DFT results

Task: estimate the RPBE result for the (10-10) surface of MgCdSe2 (P63mc) (11.2 Å film).
Answer: valence band maximum below the vacuum level 5.7 eV

Q: What does r2SCAN give for a two-dimensional structure of ordered Al0.5Ga0.5N (remark: doubtful: the cell and its end members may not have kept one structure)?
A: The mixing enthalpy ΔH_mix with respect to AlN and GaN in the same 2D structure is 3.190 meV per atom.

Q: What does MS2 give for the (100) surface of CdZn2S2Se (I-4m2) (9.9 Å film)?
A: The valence band maximum below the vacuum level is 5.9 eV.

Q: What does MACE-MPA-0 (machine-learned potential) give for the (100) surface of Ta4RuNi (I422) (12.5 Å film)?
A: The surface energy γ is 2.4 J/m².

Q: What does PBE give for a Ti-on-Cr substitution in Z-phase NbCrN (1 in every 8 substituted)?
A: The DOS within ~0.4 eV of E_F is 0.423 states/eV per atom.

Task: estimate the PBEsol result for a Mn-on-Nb substitution in niobium nickel silicide (NbNiSi) (F-43m, No. 216) (1 in every 8 substituted).
Answer: total magnetic moment per cell 5.167 Bohr magnetons and largest atomic spin magnetic moment 3.584 Bohr magnetons

Task: estimate the PBE result for ramsdellite MnO2 (remark: not the ground state).
Answer: volume 10 A^3/atom
In the lab, it shows a volume of 9.87 Å³/atom (diffraction).

Q: What does PET-OMat-S (machine-learned potential) give for Ga2AlPAs2 (I-4m2, No. 119)?
A: The frequency of the lowest Γ-point optical mode (negative values denote imaginary frequencies) is 78.76 cm-1.

Q: What does PBE give for Nb substituting for Ti in cubic SrTiO3 (Pm-3m) (1 in 8)?
A: The computed widest gap in the density of states around E_F is 1.897 eV and the computed ε(lowest unoccupied) − ε(highest occupied) is 0.000 eV.
In experiments on undoped SrTiO3 (cubic perovskite, Pm-3m), the band gap is 3.3 eV (indirect, approximate).

Q: What does r2SCAN+rVV10 give for In2Ga3AlSb6 (Cm) (remark: doubtful: it includes the strain energy of another functional's geometry)?
A: The enthalpy of formation is -0.2 eV per atom.

Q: What does SevenNet-l3i5 (machine-learned potential) give for the (100) surface of cobalt zirconium silicide (Co2ZrSi2) (I4/mmm, No. 139) (thickness t = 7.4 Å)?
A: The surface energy γ is 2.1 J/m².

Task: estimate the PBE result for hafnium titanium nitride (HfTi2N3) (P2/m, No. 10).
Answer: enthalpy of formation -1.8 eV per atom

Task: estimate the optB86b-vdW result for PtCu3 intermetallic (Pm-3m, No. 221).
Answer: DOS within ~0.4 eV of E_F 0.412 states/eV per atom

Q: What does PET-OMat-S (machine-learned potential) give for a neutral H interstitial in tin silicide (SnSi5) (P31m, No. 157) (36-atom supercell, Si-rich conditions)?
A: The E_form is 1.0 eV.

Q: What does WC give for the (0001) surface of hcp Hf (P63/mmc) (17.7 Å film) (remark: doubtful: it includes the strain energy of another functional's geometry)?
A: The surface energy γ is 1.8 J/m².

Q: What does PBEsol give for a neutral N vacancy defect in zirconium tungsten nitride (ZrWN2) (P3, No. 143) (calculated in a cell of 36 atoms)?
A: The average outward displacement of the defect's nearest neighbors is -0.028 Å and the largest host-atom relaxation distance is 0.121 Å.

Q: What does PBE+D3(BJ) give for molybdenum rhenium sulfide (MoReS4) (C2/m, No. 12)?
A: The unit cell dimension a is 24.69 Å, the b-axis length is 3.113 Å, the cell length c is 5.448 Å, the volumetric mass density is 6.669 g/cm3, the mean NN distance is 2.386 Å and the cell angle beta (conventional cell) is 102.6 degrees.

Task: estimate the HSE06 result for ordered In0.5Al0.5P (100) (Pmn21, No. 31) (thickness t = 4.0 Å).
Answer: E_vac − E_CBM 3.4 eV

Task: estimate the HSEsol result for GaAl2SbAs2 (11-20) (P3m1, No. 156) (thickness t = 8.4 Å).
Answer: computed bandgap energy 1.5 eV

Q: What does WC give for the (111) surface of Au (Fm-3m) (7.1 Å film) (remark: doubtful: it includes the strain energy of another functional's geometry)?
A: The surface energy γ is 1.0 J/m².
Measurements on Au (fcc, Fm-3m) find a mean surface energy of 1.4 J/m² (solid surface tension).

Task: estimate the PBE+D3(BJ) result for a two-dimensional structure of ordered Sb2S0.5Se0.5Te2 (Cm, No. 8) (thickness 1 layer).
Answer: mean NN distance 2.894 Å, z_max − z_min of the atomic positions 7.319 Å, unit cell dimension a 4.137 Å and b-axis length 7.169 Å

Task: estimate the PBE result for ordered Sc0.5In0.5N (110) (P4/mmm, No. 123) (thickness t = 4.6 Å).
Answer: E_vac − E_CBM 3.7 eV

Q: What does SevenNet-0 (machine-learned potential) give for a Cl-on-O substitution (3-fold site) in ordered Zr0.75Ti0.25O2 (Fmm2, No. 42) (1 in every 16 substituted)?
A: The ΔE_sub is 3.4 eV.

Task: estimate the PBEsol result for Si3CGe2 (100) (Imm2, No. 44) (thickness t = 3.6 Å).
Answer: E_vac − E_CBM 4.3 eV

Q: What does revPBE+D3(BJ) give for InAlS3 (Cm)?
A: The direction-averaged hole mass m_h (harmonic mean) is 0.785 mₑ.

Task: estimate the r2SCAN result for tungsten molybdenum carbide (WMo2C3) (P-6m2, No. 187).
Answer: DOS within ~0.2 eV of E_F 0.181 states/eV per atom

Q: What does PBE0@PBE give for Sb2SeTe2 (P1, No. 1)?
A: The computed widest gap in the density of states around E_F is 1.208 eV and the computed ε(lowest unoccupied) − ε(highest occupied) is 1.208 eV.
As measured, Sb2SeTe2 (alloy, R-3m) has a band gap of 0.24 eV (300 K, infrared transmission).

Task: estimate the PBE result for a Sb-on-Te substitution (site 4 of 5) in ordered W0.5Mo0.5Se0.75Te1.25 (P3m1, No. 156) (1 in every 15 substituted) (remark: doubtful).
Answer: total magnetic moment per cell 0.352 Bohr magnetons and largest atomic spin magnetic moment 0.086 Bohr magnetons

Q: What does PBEsol give for BaSrZnTeO6 (F-43m, No. 216) (remark: doubtful)?
A: The static dielectric constant κ is 25.

Q: What does r2SCAN give for Ti substituting for Nb (site 2 of 3) in TaNb5N6 (P-6m2) (20% Ti)?
A: The unit cell dimension a is 2.943 Å, the cell length c is 17.08 Å, the average of the 6 shortest interatomic distances from the doping site is 2.187 Å and the volume change per atom is -1.628 %.

Q: What does PBE give for ordered Sn0.5Ge0.5 (110) (F-43m, No. 216) (H-capped slab of thickness 4.4 Å)?
A: The surface energy referenced to the bulk and molecular H2 is 0.387 J/m².

Q: What does PBE+D3(BJ) give for a Pb-on-Ga substitution in GaSbTe3 (R3m, No. 160) (14.3% Pb doping)?
A: The unit cell dimension a is 4.154 Å, the cell length c is 29.02 Å, the average of the 6 shortest interatomic distances from the doping site is 3.105 Å and the volume change per atom is 1.939 %.